{"formula": "HfTeSe", "sg": "P3m1", "xc": "optB88-vdW", "average volume per atom [Å³ per atom]": 28.7}
{"formula": "cubic BaSnO₃", "case": "P4mm starting geometry", "measured": "volume 13.87 Å³/atom (diffraction)", "xc": "MACE-MPA-0 (machine-learned potential)", "average volume per atom [Å³ per atom]": 14.7}